compound  symmetry  system  functional  remark  result  measured
Cu2InAlS4  I-4, No. 82  -  r2SCAN meta-GGA  -  first moment of the normalized copper partial phonon density of states 110 1/cm; first moment of the normalized indium partial phonon density of states 125 1/cm; first moment of the normalized aluminum partial phonon density of states 324 1/cm; first moment of the normalized sulfur partial phonon density of states 273 1/cm  -
AgCuGa2Se4  I-4, No. 82  free carriers (electrons)  HSE06 + SOC  -  S (300 K, doping 1e+18 cm⁻³) -223 μV K⁻¹; S (300 K, doping 1e+19 cm⁻³) -78 μV K⁻¹; S (300 K, doping 1e+20 cm⁻³) -22 μV K⁻¹  -
AlGeSe  R-3m, No. 166  -  HSE06 + SOC  -  a-axis Seebeck coefficient α_a (undoped, T = 600 K) 335 μV K⁻¹; a-axis Seebeck coefficient α_a (undoped, T = 900 K) 152 μV K⁻¹; thermopower S (undoped, c direction, 600 K) -1303 μV K⁻¹; thermopower S (undoped, c direction, 900 K) -944 μV K⁻¹  -
scheelite ErVO4  -  300 K  r2SCAN meta-GGA  -  lattice thermal conductivity (k_L) 6.6 W m⁻¹ K⁻¹; isotopically pure lattice thermal conductivity 6.6 W m⁻¹ K⁻¹; phonon thermal conductivity κ_ph in grains of size 100 nm 4.5 W m⁻¹ K⁻¹; thermal diffusivity of the lattice 2.5 mm²/s; C_V per unit volume 2.67 MJ/(m³ K); heat-capacity-weighted anharmonic linewidth (% of frequency) 1.7  -
Cu2MgO4  I4_1/a, No. 88  -  r2SCAN meta-GGA  -  average volume per atom 10 A^3/atom  -
Cu2CdGeTe2S2  Fmm2, No. 42  free carriers (electrons)  r2SCAN + SOC  The undoped crystal's own electrons and holes change the coefficient by 10 μV/K or more up to 10¹⁹ per cm³ at 600 K and up to 10¹⁹ at 900 K, and the second set's often at heavier doping and lower temperature too. Those values hang on the gap, and on giving electrons and holes the same relaxation time. r2SCAN usually makes a gap too narrow. HSE06 gives these bands a gap of 0.72 eV  (PF/τ)_max (900 K, abs(S) ≥ 100 μV/K) 18 ×10¹⁰ W/(m K² s)  -
W2MoSe6  P3m1  -  r2SCAN and r2SCAN+rVV10  signs depend on the cell's orientation  ionic part of the EO coefficient r33 -0.02 pm/V; ionic part of the EO coefficient r51 0.00 pm/V; ionic part of the EO coefficient r13 0.00 pm/V; ionic part of the EO coefficient r22 0.04 pm/V  -
CaCu2O2  I4_1/amd, No. 141  free carriers (electrons)  r2SCAN + SOC  -  S (900 K, doping 1e+18 cm⁻³) -484 μV K⁻¹; S (900 K, doping 1e+19 cm⁻³) -291 μV K⁻¹; S (900 K, doping 1e+20 cm⁻³) -139 μV K⁻¹  -
KCuHfS3  Cmcm, No. 63  -  r2SCAN meta-GGA  -  1D u_rms(K) at 0 K 0.066 Å; 1D u_rms(Cu) at 0 K 0.050 Å; 1D u_rms(Hf) at 0 K 0.034 Å; 1D u_rms(S) at 0 K 0.050 Å  -
Lu2TiO5  Pnma  -  r2SCAN meta-GGA  -  frequency of the highest polar LO mode 889 1/cm  -
ordered Hg0.8Zn0.2Te  R3m, No. 160  -  r2SCAN + SOC  The undoped crystal's own electrons and holes change the coefficient by 10 μV/K or more up to 10¹⁹ per cm³ at 300 K, up to 10¹⁹ at 600 K and up to 10²⁰ at 900 K, and the second set's often at heavier doping and lower temperature too. Those values, of which some even have their sign reversed, hang on the overlap, and on giving electrons and holes the same relaxation time. r2SCAN can close a real gap  intrinsic conductivity normalised by the relaxation time τ at 300 K 0.57 ×10¹⁸ per Ω m s; intrinsic conductivity normalised by the relaxation time τ at 600 K 1.5 ×10¹⁸ per Ω m s; intrinsic conductivity normalised by the relaxation time τ at 900 K 2.6 ×10¹⁸ per Ω m s  -
wurtzite BN  -  free holes  r2SCAN + SOC  -  peak thermoelectric power factor per relaxation time at 300 K 8.7 ×10¹⁰ W/(m K² s); peak thermoelectric power factor per relaxation time at 600 K 24 ×10¹⁰ W/(m K² s); peak thermoelectric power factor per relaxation time at 900 K 49 ×10¹⁰ W/(m K² s)  -
Bi2O3  P63mc  -  r2SCAN meta-GGA  -  average volume per atom 15 A^3/atom  Bi2O3 (P-421c): volume 16.91 Å³/atom (diffraction)
LaAg2  Imma  -  r2SCAN meta-GGA  -  plasma frequency 3.9 eV; ⟨v_F²⟩^(1/2) 0.42 ×10⁶ m/s; spin-summed Fermi-level DOS 0.81 per eV per atom; electron-phonon coupling strength 0.57; transport EPC parameter 0.59; phonon energy at which the cumulative transport electron-phonon coupling reaches half its total 7.9 meV  -
Ba2SrSnS4  Imma, No. 74  free carriers (electrons)  r2SCAN + SOC  -  S (300 K, doping 1e+18 cm⁻³) -407 μV K⁻¹; S (300 K, doping 1e+19 cm⁻³) -218 μV K⁻¹; S (300 K, doping 1e+20 cm⁻³) -95 μV K⁻¹; S (300 K, doping 1e+21 cm⁻³) -43 μV K⁻¹  -
PtIn  C2/m  at 300 K  r2SCAN meta-GGA  -  frequency ω at which the normalized cumulative κ_L of 100 nm grains reaches 50% 37 1/cm; frequency ω at which the normalized cumulative κ_L of 100 nm grains reaches 90% 92 1/cm  -
Li2BaSi  Pmmn, No. 59  free carriers (electrons)  r2SCAN + SOC  The undoped crystal's own electrons and holes change the coefficient by 10 μV/K or more up to 10²⁰ per cm³ at 300 K, up to 10²⁰ at 600 K and up to 10²⁰ at 900 K, and the second set's often at heavier doping and lower temperature too. Those values, of which some even have their sign reversed, hang on the overlap, and on giving electrons and holes the same relaxation time. r2SCAN can close a real gap. HSE06 gives these bands no gap  S (900 K, doping 1e+18 cm⁻³) 9 μV K⁻¹; S (900 K, doping 1e+19 cm⁻³) 7 μV K⁻¹; S (900 K, doping 1e+20 cm⁻³) -11 μV K⁻¹; S (900 K, doping 1e+21 cm⁻³) -73 μV K⁻¹  -
Al2Te5  I4/m  at 300 K  r2SCAN+rVV10  -  cubic force at classical thermal amplitudes (% of harmonic) 18; four-phonon percentage of the total scattering rate of heat-carrying phonons 8; percentage contribution of tunneling to thermal conductivity 2  -
BaO3  Aea2  -  r2SCAN meta-GGA  -  static dielectric constant 10  -
NZP-type SrZr4(PO4)6  -  Zr 3d5/2  HSE06 hybrid DFT  -  binding energy with respect to the top of the valence band 178.55 eV  -
Li2Pd  P6/mmm, No. 191  free holes  r2SCAN + SOC  The undoped crystal's own electrons and holes change the coefficient by 10 μV/K or more up to 10²¹ per cm³ at 300 K, up to 10²¹ at 600 K and up to 10²¹ at 900 K, and the second set's often at heavier doping and lower temperature too. Those values, of which some even have their sign reversed, hang on the overlap, and on giving electrons and holes the same relaxation time. HSE06 gives these bands no gap  S (900 K, doping 1e+18 cm⁻³) -10 μV K⁻¹; S (900 K, doping 1e+19 cm⁻³) -10 μV K⁻¹; S (900 K, doping 1e+20 cm⁻³) -10 μV K⁻¹; S (900 K, doping 1e+21 cm⁻³) -11 μV K⁻¹  -
RhSbTe  P2_13, No. 198  300 K  r2SCAN meta-GGA  -  cubic force at classical thermal amplitudes (% of harmonic) 13; four-phonon percentage of the total scattering rate of heat-carrying phonons 6; percentage contribution of tunneling to thermal conductivity 1  -
BaCuCoF6  C2, No. 5  -  r2SCAN+U  -  E_hull 41 meV per atom; ρ_calc 4.43 g/cm³  -
MgNiTi2O6  R3  at 600 K  r2SCAN+U  -  cubic force at classical thermal amplitudes (% of harmonic) 20; four-phonon percentage of the total scattering rate of heat-carrying phonons 8; percentage contribution of tunneling to thermal conductivity 16  -